r2SCAN+rVV10 predicts that rhombohedral Cl8Ga2NaTl [R-3, #148] has a theoretical E<sub>g</sub>^dir of 5.35 eV and a theoretical band gap including spin-orbit coupling of 5.07 eV.
hybrid DFT (HSE06) gives Na3Pa3UN8 [R-3m] a theoretical E<sub>g</sub>^dir of 3.25 eV, a theoretical band gap including spin-orbit coupling of 2.68 eV and a theoretical E<sub>g</sub>^dir (with SOC) of 2.71 eV.
hybrid DFT (HSE06) predicts that NaTlFeBr<sub>5</sub> [C2/c] has a theoretical E<sub>g</sub>^dir of 2.48 eV and a theoretical band gap including spin-orbit coupling of 2.39 eV.
hybrid DFT (HSE06) predicts that Rb3TeF8 [I-42m] has a theoretical E<sub>g</sub>^dir of 1.50 eV and a theoretical band gap including spin-orbit coupling of 1.40 eV.
hybrid DFT (HSE06) predicts that Cs<sub>2</sub>NaNpCl<sub>6</sub> [I4/m] has a theoretical E<sub>g</sub>^dir of 3.76 eV.
hybrid DFT (HSE06) gives Ca3Al2Sb4 [Pnnm] a theoretical E<sub>g</sub>^dir of 0.58 eV, a theoretical band gap including spin-orbit coupling of 0.43 eV and a theoretical E<sub>g</sub>^dir (with SOC) of 0.43 eV.
hybrid DFT (HSE06) predicts that delafossite CuNbN<sub>2</sub> has a theoretical E<sub>g</sub>^dir of 1.46 eV and a theoretical band gap including spin-orbit coupling of 1.12 eV. Experimentally, CuNbN2 (R-3m) has an optical gap of 1.3 eV (optical absorption onset).
r2SCAN+rVV10 gives C<sub>11</sub>H<sub>14</sub>BrNO<sub>3</sub>S [P-1] a theoretical E<sub>g</sub>^dir of 3.94 eV.
hybrid DFT (HSE06) gives TlCrH<sub>2</sub>Cl<sub>8</sub> [P-1] a theoretical E<sub>g</sub>^dir of 3.28 eV and a theoretical band gap including spin-orbit coupling of 3.29 eV.
hybrid DFT (HSE06) gives Li<sub>3</sub>Tb<sub>3</sub>ZrS<sub>8</sub> [R-3m] (remark: 4f levels left out) a theoretical E<sub>g</sub>^dir of 2.44 eV.
hybrid DFT (HSE06) predicts that CsYSnI6 [P312] has a theoretical E<sub>g</sub>^dir of 3.43 eV, a theoretical band gap including spin-orbit coupling of 3.16 eV and a theoretical E<sub>g</sub>^dir (with SOC) of 3.16 eV.
GW (G0W0@r2SCAN) predicts that ErBi<sub>2</sub>O<sub>4</sub>I [P4/mmm] (remark: 4f levels left out) has a theoretical E<sub>g</sub>^dir of 3.25 eV, a spectral weight of the quasiparticle peak at the VBM of 0.79 and a quasiparticle residue at the bottom of the conduction band of 0.83.
hybrid DFT (HSE06) gives C<sub>20</sub>H<sub>22</sub>AuF<sub>6</sub>N<sub>2</sub>O<sub>6</sub>Sb [P-1] a theoretical E<sub>g</sub>^dir of 3.87 eV, a theoretical band gap including spin-orbit coupling of 3.83 eV and a theoretical E<sub>g</sub>^dir (with SOC) of 3.83 eV.
r2SCAN+U predicts that PbVF<sub>6</sub> [P-1] has a theoretical E<sub>g</sub>^dir of 1.35 eV and a theoretical band gap including spin-orbit coupling of 1.20 eV.
hybrid DFT (HSE06) gives rhombohedral HI2U [R3m, #160] a theoretical E<sub>g</sub>^dir of 2.05 eV.
DFT (r2SCAN) predicts that CsRb<sub>2</sub>ZnH<sub>5</sub> [I4/mcm] has a theoretical E<sub>g</sub>^dir of 3.28 eV.